[DFT (PBEsol)] NaK₃OBr₂ in No. 107: formation energy = -1.49 eV per atom
[DFT (r2SCAN)] Ni₃Co₃Nb₅Ti in No. 44: volume = 13.9 Å³ per atom
[DFT (r2SCAN)] IrCr₂ in No. 227, neutral V_Cr defect, supercell size: 24 atoms: mean outward shift of the defect site's first shell of neighbours = -0.116 Å, largest shift of a host atom = 0.118 Å
[DFT (r2SCAN)] Al₂Bi₂SrO₇ in No. 155: calculated widest gap near the Fermi level = 3.872 eV, calculated gap between filled and empty levels = 3.872 eV
[hybrid DFT (HSE06)] Ag₃Te in No. 221, neutral V_Ag defect, supercell size: 32 atoms: density of states within about 0.4 eV of the Fermi level = 0.189 states/eV per atom
[MACE-MPA-0 (machine-learned potential)] Sc₃Si in No. 62: volume = 22.0 Å³ per atom
[DFT (PBEsol)] GaRuMg₂ in No. 194, (10-10) surface plane, slab thickness = 14.9 Å: work function = 3.72 eV
[DFT (r2SCAN)] CdPb₃SSe₃, 2D sheet: calculated widest gap near the Fermi level = 1.474 eV, calculated gap between filled and empty levels = 1.474 eV
[HSE12s] W₂N₃ in No. 194, 2D sheet, 3-layer-thick film: work function = 7.60 eV
[HISS] Ti5C4O in R-3m, P substituting for C (site 1 of 2), 1 in 16: density of states within about 0.4 eV of the Fermi level = 0.245 states/eV per atom
[r2SCAN0] wolframite NbInO₄, Mo_Nb defect, substitution level 1/4 (remark: doubtful): calculated widest gap near the Fermi level = 2.886 eV
[r2SCAN+D3(BJ)] TaZr₂TiSe₈ in No. 10: volume = 23.7 Å³ per atom
[r2SCAN+SOC] Zn₂Au₂Pd₅ in No. 12, (001) surface plane, slab thickness = 11.3 Å: surface energy = 1.45 J/m²
[DFT (LDA)] Ni₂Mn in No. 141, (001) surface plane, slab thickness = 5.4 Å: net magnetic moment = 1.43 μB per atom
[RS-DDH] wurtzite-stannite ZnCu₂GeS₄, Bi_S defect (site 1 of 3), substitution level 1/16: calculated widest gap near the Fermi level = 0.710 eV, calculated gap between filled and empty levels = 0.710 eV, net spin moment of the cell = 1 μB, largest spin moment on one atom = 0.220 μB [measured: undoped ZnCu2GeS4 (Pmn21): band gap = 2.02 eV (300 K, polarized absorption)]
[r2SCAN+SOC] Ba2Au4Zn3Ga in P-4m2, neutral Zn vacancy (4-fold site), 30-atom cell, from the pure elements (remark: doubtful: it includes the strain energy of another functional's geometry): formation energy = 0.66 eV